{"formula": "NbTaN2", "sg": "#187", "case": "25% unlike-species pairs, P-6m2 ordering", "xc": "PBE", "DOS near EF (about ±0.4 eV) [states/eV per atom]": 0.186}
{"formula": "GeSiO4", "sg": "#18", "xc": "rigid-ion Morse (force field)", "average volume per atom [Å³ per atom]": 8.9}
{"formula": "AgCrF3", "sg": "I4/mcm", "case": "no spin", "xc": "PBEsol", "computed Eg [eV]": 0.00}
{"formula": "Li2SnN2", "sg": "P-3m1", "xc": "PBE", "elastic stiffness coefficient c33 [GPa]": 180.5, "elastic stiffness coefficient c44 [GPa]": 87.10, "Poisson's ratio from the Hill-averaged bulk and shear moduli": 0.199, "speed of sound (longitudinal, polycrystalline) [km/s]": 6.622, "transverse acoustic velocity vT in polycrystalline form [km/s]": 4.060, "Debye temperature from elastic constants [K]": 613.4}
{"formula": "TiV3O8", "sg": "P2/m", "case": "+0.5% biaxial strain in the (001) plane", "xc": "LDA", "DOS near EF (about ±0.4 eV) [states/eV per atom]": 0.503, "electron spin polarization in an energy window around EF [%]": 79.96, "largest atomic spin magnetic moment [μB]": 1.309}
{"formula": "CoFe6", "sg": "#12", "xc": "PET-OMat-S (machine-learned potential)", "softest optical mode frequency at q = 0 (negative if unstable) [cm-1]": 122.3}
{"formula": "ZnCdTe2", "sg": "#156", "xc": "PET-OMat-S (machine-learned potential)", "K0 [GPa]": 37}
{"formula": "TiNbVN3", "sg": "P-6m2", "case": "P-6m2 order with 14% unlike pairs", "xc": "WC", "DOS near EF (about ±0.4 eV) [states/eV per atom]": 0.463}
{"formula": "RbCsCl2", "sg": "#164", "case": "(0001)-plane biaxial strain: +3%, cell clamped out of plane", "xc": "PBEsol", "energy difference ΔE with respect to the unstrained lattice [meV atom⁻¹]": 5.887, "avg. in-plane stress (+ = tension) [GPa]": 0.865}
{"formula": "CaCNBi", "sg": "R3m", "xc": "PBEsol", "ρ [g/cm3]": 4.954, "average nearest-neighbor distance ⟨dNN⟩ [angstrom]": 1.762, "lattice constant a [angstrom]": 4.281, "c-axis length [angstrom]": 17.43, "mean first-shell distance at the Bi site [angstrom]": 2.050}
{"formula": "CuRhP", "sg": "P-62m", "xc": "PBE", "ρ [g/cm3]": 8.444, "average nearest-neighbor distance ⟨dNN⟩ [angstrom]": 2.340, "lattice constant a [angstrom]": 6.173, "c-axis length [angstrom]": 3.529, "mean distance between the rhodium site and the 11 closest atoms [angstrom]": 2.672}
{"formula": "InKP2S7", "sg": "#5", "xc": "r²SCAN", "computed direct gap Eg,dir [eV]": 2.508}
{"formula": "NbTi2N3", "sg": "#164", "xc": "LAK", "computed Eg [eV]": 0.00}
{"formula": "In2GaN2As", "sg": "Imm2", "xc": "PBE+D3(BJ)", "remark": "doubtful", "Debye temperature from elastic constants [K]": 346.9}
{"formula": "SnZrSrBaO6", "sg": "#129", "xc": "PBEsol", "ΔE vs. F-43m order [meV atom⁻¹]": 17.50}
{"formula": "CuPt-ordered Ga2PAs", "xc": "HSEsol", "computed Eg [eV]": 1.85, "experiment": "GaP0.5As0.5 (alloy, F-43m): band gap 2.05 eV"}
{"formula": "InCu2ScO4", "sg": "#164", "xc": "GW (G0W0 from PBE)", "computed Eg [eV]": 1.99}
{"formula": "Sn2SSe", "sg": "#31", "xc": "rev-vdW-DF2", "first-shell S bond distance (max.) [angstrom]": 2.714}
{"formula": "BiPb", "sg": "#221", "xc": "PBEsol", "remark": "doubtful", "relative total energy (Cmmm phase taken as zero) [meV atom⁻¹]": 6.08}
{"formula": "WMo3N4", "sg": "P-6m2", "xc": "PBEsol", "formation energy [eV/atom]": -0.58}
{"formula": "defect chalcopyrite Ga2ZnSe4", "case": "ε_biax = +3% in the (001) plane", "xc": "PBE", "computed Eg [eV]": 1.24, "experiment": "unstrained Ga2ZnSe4 (defect chalcopyrite, I-4): band gap 2.2 eV (298 K, approximate)"}
{"formula": "Al2GaInN4", "sg": "#156", "xc": "optB86b-vdW", "directional harmonic mean hole mass ⟨1/mh*⟩⁻¹ [m_0]": 0.762}
{"formula": "alpha-CdSO4", "sg": "#31", "xc": "r²SCAN", "average volume per atom [Å³ per atom]": 12.2, "experiment": "volume 12.12 Å³/atom (diffraction)"}
{"formula": "SnLiSr", "sg": "#194", "case": "ε_biax = +0.5% in the (0001) plane", "xc": "LDA", "energy difference ΔE with respect to the unstrained lattice [meV atom⁻¹]": 0.343, "avg. in-plane stress (+ = tension) [GPa]": 0.469}